Calculated properties

Within r2SCAN meta-GGA, MgZnCuInS4 (No. 82) (remark: without LO-TO splitting) is found to have an ω_max(Γ) of 353 1/cm.
RbZnBi (P-6m2) was studied in PET-OMat-S (machine-learned potential), where its E_f equals -0.24 eV per atom.
ordered InP0.6As0.2Sb0.2 (No. 8) was studied in r2SCAN meta-GGA, where its conduction-band effective mass equals 0.04 m_e.
wurtzite AlN was studied in DFT (PBEsol) (remark: without LO-TO splitting), where its ω_max(Γ) equals 715 1/cm. As measured, AlN (F-43m) has a highest zone-centre phonon of 646 cm⁻¹ (film, infrared spectroscopic ellipsometry).
TiSi3O8 (No. 47) was studied in DFT (PBEsol), where its E_f equals -2.84 eV per atom.
Within HISS, HfZnIn (No. 194) is found to have an average DOS within approximately ±0.2 eV of the Fermi level of 0.235 states/eV per atom.
NbTi3C2Si2 (Pmm2) was studied in optB86b-vdW (remark: doubtful: it includes the strain energy of another functional's geometry), where its E_f equals -0.32 eV per atom.
A15 Ti3Ir (Pm-3n) (+2.4% biaxial strain in the (001) plane) was studied in r2SCAN meta-GGA, where its crystal density equals 8.872 g cm⁻³, its average nearest-neighbor distance equals 2.555 angstrom, its shortest Ir nearest-neighbour distance equals 2.724 angstrom, its largest Ir–ligand distance in the first coordination shell equals 2.857 angstrom and its out-of-plane strain ε_⊥ for the (001) orientation equals -3.832 %.
Within r2SCAN meta-GGA, MgCuZn2Se4 (No. 121) is found to have an E_f of -0.77 eV per atom.
Zn3S2Se (No. 157) was studied in r2SCAN meta-GGA, where its frequency of the lowest Γ-point optical mode (negative values denote imaginary frequencies) equals 65.30 1/cm, its isotropic average of the lattice thermal conductivity tensor at 300 K equals 17.72 W/mK, its basal-plane (⊥ c) lattice thermal conductivity at T = 300 K equals 17.94 W/mK and its isotopically pure lattice thermal conductivity κ_pure at 300 K, averaged over x, y and z equals 18.61 W/mK.
Within WC, ordered In0.5Ga0.25Al0.25Sb0.5As0.25P0.25 (No. 8) (remark: doubtful: it includes the strain energy of another functional's geometry) is found to have an E_f of -0.18 eV per atom.
Within DFT-LDA, La2NiCuC (No. 123) (same cell size and shape as La2NiZnC) is found to have an average DOS within approximately ±0.2 eV of the Fermi level of 0.794 states/eV per atom and a maximum spin magnetic moment on a single atom of 0.000 Bohr magnetons.
Within HSE06 hybrid DFT, CsZn4Bi3 (No. 123) is found to have a volume of 30.4 A^3/atom.
Within PET-OMat-S (machine-learned potential), ordered Mg0.25Hg0.25Zn0.5Se (No. 115) (-1.5% biaxial strain parallel to (001)) is found to have a volume of 25.8 A^3/atom.
Within HSE06 hybrid DFT, KSbO2 (No. 15) is found to have a calculated E_g^dir of 2.913 eV.
Within DFT (PBEsol), Ag5Cu4 (I4/mmm) is found to have an average DOS within approximately ±0.2 eV of the Fermi level of 0.271 states/eV per atom.
Within optB88-vdW, Na3TeO3F3 (No. 146) (P = 3 GPa) is found to have a calculated band-gap energy of 2.87 eV.
2H-WTe2 (+2.4% biaxial strain parallel to (0001)) was studied in DFT-LDA, where its volume equals 25.1 A^3/atom.
ordered SnSe0.6Te0.4 (No. 71) (same cell size and shape as Pb5Se3Te2) was studied in r2SCAN meta-GGA, where its frequency of the lowest Γ-point optical mode (negative values denote imaginary frequencies) equals -89.68 1/cm.
Ac2NSeI (No. 12) was studied in r2SCAN+D3(BJ), where its E_f equals -2.03 eV per atom.
Within vdW-DF3-opt2, ordered Cs0.5K0.5HS (No. 6) (+2% biaxial strain parallel to (100)) is found to have a calculated band-gap energy of 2.75 eV.
Hf4ZnGaO2 (P-6m2) was studied in SOGGA11, where its E_f equals -1.11 eV per atom.
Ba2BiNbO6 (R-3) (+2% biaxial strain in the (0001) plane) was studied in HISS, where its calculated band-gap energy equals 3.66 eV. In the lab, Ba2BiNbO6 (double perovskite, R-3) shows a band gap of 2.8 eV (film, 300 K, UV-vis-NIR absorption).
Within HSE06+D3(BJ), CdSbO2F (No. 11) (+0.5% biaxial strain parallel to (100)) (remark: without LO-TO splitting) is found to have an ω_max(Γ) of 689 1/cm.